Simulation summary

r2SCAN meta-GGA gives VAg₃O₄ in P-1 ((001) plane strained biaxially by +3%) a lattice parameter along the a axis of 5.135 Å, a b-axis length of 5.790 Å, a c-axis length of 9.328 Å, a theoretical density of 6.118 g/cm³, a ⟨dNN⟩ of 1.904 Å and a shortest Ag nearest-neighbour distance of 2.155 Å.
r2SCAN meta-GGA predicts that Hf4N3 in I4/mmm (+0.5% biaxial strain in the (001) plane) has a lattice parameter along the a axis of 4.538 Å, a c-axis length of 9.057 Å, a theoretical density of 13.46 g/cm³, a ⟨dNN⟩ of 2.227 Å, a shortest Hf nearest-neighbour distance of 2.176 Å and a longest Hf–neighbour distance in the first coordination sphere of 2.271 Å.
r²SCAN+D3(BJ) predicts that CuBr2 in C2/m (+1.6% biaxial strain in the (001) plane) has a lattice parameter along the a axis of 7.292 Å, a b-axis length of 3.515 Å, a c-axis length of 6.760 Å, a theoretical density of 4.931 g/cm³, a ⟨dNN⟩ of 2.417 Å and a shortest Br nearest-neighbour distance of 2.417 Å. Measurements on CuBr2 (C2/m) find a = 7.21, b = 3.47, c = 7.05 Å (on the paper's own axes). Measurements on unstrained CuBr2 (monoclinic, C2/m) find a density of 4.77 g/cm³ (298 K).
DFT (PBEsol) predicts that SnSi₅C₆ in P3m1 (+1.5% axial strain in the [0001] direction) has a lattice parameter along the a axis of 3.155 Å, a c-axis length of 15.81 Å, a theoretical density of 4.036 g/cm³, a ⟨dNN⟩ of 1.914 Å, a shortest Si nearest-neighbour distance of 1.859 Å and a longest Si–neighbour distance in the first coordination sphere of 1.930 Å.
DFT (PBE) gives Al₂Li₂SiGe₃O₁₂ in P1 (+1.6% axial strain in the [100] direction) a lattice parameter along the a axis of 5.523 Å, a b-axis length of 6.498 Å, a c-axis length of 6.554 Å, a theoretical density of 3.867 g/cm³, a ⟨dNN⟩ of 1.765 Å and a shortest Ge nearest-neighbour distance of 1.715 Å.
r2SCAN meta-GGA gives SnGe₂N₄ in P2₁/m ((100) plane strained biaxially by -1.5%) a lattice parameter along the a axis of 8.329 Å, a b-axis length of 3.143 Å, a c-axis length of 8.220 Å, a theoretical density of 5.611 g/cm³, a ⟨dNN⟩ of 1.857 Å and a shortest N nearest-neighbour distance of 1.827 Å.
DFT (PBEsol) gives PtIrSi₂ in P2₁/m a lattice parameter along the a axis of 5.420 Å, a b-axis length of 3.550 Å, a c-axis length of 6.035 Å, a theoretical density of 12.68 g/cm³, a ⟨dNN⟩ of 2.408 Å and an angle β between the conventional lattice vectors a and c of 90.63 °.
DFT (PBE) predicts that Nb3TiN4 in P-6m2 (-2% biaxial strain in the (0001) plane) has a lattice parameter along the a axis of 2.889 Å, a c-axis length of 11.41 Å, a theoretical density of 7.704 g/cm³, a ⟨dNN⟩ of 2.187 Å, a shortest Ti nearest-neighbour distance of 2.164 Å and a longest Ti–neighbour distance in the first coordination sphere of 2.164 Å.
DFT (PBEsol) predicts that CoMnS₂ in R-3m (+1% axial strain in the [0001] direction) has a lattice parameter along the a axis of 3.410 Å, a c-axis length of 16.14 Å, a theoretical density of 5.457 g/cm³, a ⟨dNN⟩ of 2.348 Å, a shortest S nearest-neighbour distance of 2.309 Å and a longest S–neighbour distance in the first coordination sphere of 2.464 Å.
DFT (PBE) gives RuTiSr₂O₆ in P4/mbm a lattice parameter along the a axis of 5.550 Å, a c-axis length of 7.978 Å, a theoretical density of 5.678 g/cm³, a ⟨dNN⟩ of 2.102 Å, a shortest Ru nearest-neighbour distance of 1.995 Å and a longest Ru–neighbour distance in the first coordination sphere of 2.021 Å.
DFT (PBEsol) gives In₂AlSc₅N₈ in P2 ((001) plane strained biaxially by -1.5%) a lattice parameter along the a axis of 5.408 Å, a b-axis length of 6.210 Å, a c-axis length of 5.520 Å, a theoretical density of 5.623 g/cm³, a ⟨dNN⟩ of 2.160 Å and a shortest In nearest-neighbour distance of 2.250 Å.
r2SCAN meta-GGA predicts that InPS₄ in I-4 has a lattice parameter along the a axis of 5.742 Å, a c-axis length of 9.046 Å, a theoretical density of 3.051 g/cm³ and a ⟨dNN⟩ of 2.120 Å. Experiment gives it a = 5.6 Å (tetragonal) and a density of 3.16 g/cm³ (tetragonal).
rev-vdW-DF2 gives AlBN₂ in Pm ((001) plane strained biaxially by +1.2%) a lattice parameter along the a axis of 3.171 Å, a b-axis length of 2.828 Å, a c-axis length of 4.417 Å, a theoretical density of 2.818 g/cm³, a ⟨dNN⟩ of 1.541 Å and a shortest B nearest-neighbour distance of 1.376 Å.
DFT (PBE) gives CrAgSe₂ in R3m ((0001) plane strained biaxially by +1%) a lattice parameter along the a axis of 3.792 Å, a c-axis length of 20.91 Å, a theoretical density of 6.079 g/cm³, a ⟨dNN⟩ of 2.556 Å, a shortest Cr nearest-neighbour distance of 2.539 Å and a longest Cr–neighbour distance in the first coordination sphere of 2.595 Å. In experiments on unstrained CrAgSe2 (hexagonal delafossite-type, polar R3m), a = 3.682, c = 21.233 Å (300 K, hexagonal setting, powder X-ray diffraction).
DFT (PBE) predicts that CoAg in P-6m2 (-3% uniaxial strain along [11-20]) has a lattice parameter along the a axis of 2.718 Å, a c-axis length of 4.621 Å, a theoretical density of 9.587 g/cm³, a ⟨dNN⟩ of 2.628 Å, a shortest Co nearest-neighbour distance of 2.628 Å and a longest Co–neighbour distance in the first coordination sphere of 2.790 Å.
DFT (PBEsol) predicts that Si₂N₂O in Cmc2₁ ((010) plane strained biaxially by -1.2%) has a lattice parameter along the a axis of 8.824 Å, a b-axis length of 5.551 Å, a c-axis length of 4.809 Å, a theoretical density of 2.825 g/cm³, a ⟨dNN⟩ of 1.664 Å and a shortest Si nearest-neighbour distance of 1.628 Å. Experimentally, Si2N2O (Cmc21) has a = 8.843, b = 5.473, c = 4.835 Å (on the paper's own axes). Experimentally, unstrained Si2N2O (sinoite, Cmc21) has a density of 2.84 g/cm³.
r2SCAN meta-GGA predicts that Hf6CN3 in Pm (+0.75% biaxial strain in the (100) plane) has a lattice parameter along the a axis of 5.561 Å, a b-axis length of 3.245 Å, a c-axis length of 8.059 Å, a theoretical density of 13.21 g/cm³, a ⟨dNN⟩ of 2.265 Å and a shortest Hf nearest-neighbour distance of 2.254 Å.
DFT (PBEsol) gives D019 Ti3Sn in P63/mmc (at 3 GPa) a lattice parameter along the a axis of 5.790 Å, a c-axis length of 4.666 Å, a theoretical density of 6.432 g/cm³, a ⟨dNN⟩ of 2.859 Å, a shortest Sn nearest-neighbour distance of 2.885 Å and a longest Sn–neighbour distance in the first coordination sphere of 2.895 Å. As measured, Ti3Sn (D0_19, Ni3Sn type, P63/mmc) at ambient pressure has a = 5.916, c = 4.764 Å. As measured, Ti3Sn (P63/mmc) at ambient pressure has a density of 6 g/cm³.
DFT (PBEsol) predicts that In₃BP₄ in P-43m (P = 0.5 GPa) has a lattice parameter along the a axis of 5.522 Å, a theoretical density of 4.725 g/cm³, a ⟨dNN⟩ of 2.225 Å, a shortest P nearest-neighbour distance of 2.042 Å, a longest P–neighbour distance in the first coordination sphere of 2.042 Å and a ΔV/V0 of -0.591 %.
DFT (PBE) predicts that a sheet of Sn₂Si₂S₄TeSe₃ has a lattice parameter along the a axis of 7.092 Å, a b-axis length of 12.86 Å, a ⟨dNN⟩ of 2.462 Å and a vertical distance between the top and bottom atoms of 3.268 Å.
DFT (PBEsol) gives K2NiF4-type RuSr₂O₄ ((001) plane strained biaxially by -4.5%) a lattice parameter along the a axis of 3.658 Å, a c-axis length of 13.01 Å, a theoretical density of 6.489 g/cm³, a ⟨dNN⟩ of 2.089 Å, a shortest Sr nearest-neighbour distance of 2.463 Å and a longest Sr–neighbour distance in the first coordination sphere of 2.665 Å. In the lab, unstrained RuSr2O4 (I4/mmm) shows a = 3.869, c = 12.746 Å (295 K, diffraction). In the lab, unstrained RuSr2O4 (K2NiF4 type, I4/mmm) shows a density of 5.911 g/cm³.
r2SCAN meta-GGA gives Hf2ZrTiO8 in R3m (at 4 GPa) a lattice parameter along the a axis of 3.538 Å, a c-axis length of 34.19 Å, a theoretical density of 8.389 g/cm³, a ⟨dNN⟩ of 2.121 Å, a shortest O nearest-neighbour distance of 2.010 Å and a longest O–neighbour distance in the first coordination sphere of 2.483 Å.
DFT (PBE) gives Ti2TaVSi4 in Pmm2 a lattice parameter along the a axis of 2.924 Å, a b-axis length of 8.223 Å, a c-axis length of 4.938 Å, a theoretical density of 6.154 g/cm³, a ⟨dNN⟩ of 2.621 Å and a shortest Ti nearest-neighbour distance of 2.623 Å.
DFT-LDA gives WMo7 in P2/m (+1.2% biaxial strain in the (100) plane) a lattice parameter along the a axis of 2.672 Å, a b-axis length of 8.932 Å, a c-axis length of 5.237 Å, a theoretical density of 11.55 g/cm³, a ⟨dNN⟩ of 2.672 Å and a shortest W nearest-neighbour distance of 2.672 Å.
DFT (PBEsol) gives Sn₂AuCu₅ in Amm2 ((010) plane strained biaxially by +0.5%) a lattice parameter along the a axis of 4.303 Å, a b-axis length of 5.660 Å, a c-axis length of 9.734 Å, a theoretical density of 10.54 g/cm³, a ⟨dNN⟩ of 2.636 Å and a shortest Cu nearest-neighbour distance of 2.573 Å.
DFT (PBE) predicts that Sn₂Si₄C₅Ge in P3m1 has a lattice parameter along the a axis of 3.380 Å, a c-axis length of 17.00 Å, a theoretical density of 4.762 g/cm³, a ⟨dNN⟩ of 1.988 Å, a shortest Si nearest-neighbour distance of 1.884 Å and a longest Si–neighbour distance in the first coordination sphere of 2.039 Å.
PBE+U predicts that CoCdRbF₆ in Imma has a lattice parameter along the a axis of 7.575 Å, a b-axis length of 7.593 Å and a c-axis length of 10.23 Å.
rev-vdW-DF2 predicts that AlB₂N₃ in Fmm2 has a lattice parameter along the a axis of 2.679 Å, a b-axis length of 6.761 Å, a c-axis length of 14.34 Å, a theoretical density of 2.317 g/cm³ and a ⟨dNN⟩ of 1.497 Å.
PBE+U predicts that Ni₄Li₃SbO₈ in C2/m has a lattice parameter along the a axis of 10.26 Å, a b-axis length of 6.057 Å, a c-axis length of 6.055 Å and an angle β between the conventional lattice vectors a and c of 125.6 °.
rev-vdW-DF2 gives ordered GeS₀.₅Se₀.₅ in P2₁/m (+1.5% axial strain in the [010] direction) a lattice parameter along the a axis of 4.294 Å, a b-axis length of 3.845 Å, a c-axis length of 10.77 Å, a theoretical density of 4.790 g/cm³, a ⟨dNN⟩ of 2.496 Å and a shortest Se nearest-neighbour distance of 2.590 Å.
DFT (PBEsol) gives InAlAs2 in P3m1 a lattice parameter along the a axis of 4.148 Å, a c-axis length of 27.33 Å, a theoretical density of 4.756 g/cm³, a ⟨dNN⟩ of 2.511 Å, a shortest Al nearest-neighbour distance of 2.459 Å and a longest Al–neighbour distance in the first coordination sphere of 2.513 Å.
DFT (PBEsol) gives Ti4C3 in R3m (-1% uniaxial strain along [0001]) a lattice parameter along the a axis of 3.067 Å, a c-axis length of 28.93 Å, a theoretical density of 4.807 g/cm³, a ⟨dNN⟩ of 2.081 Å, a shortest C nearest-neighbour distance of 2.049 Å and a longest C–neighbour distance in the first coordination sphere of 2.215 Å.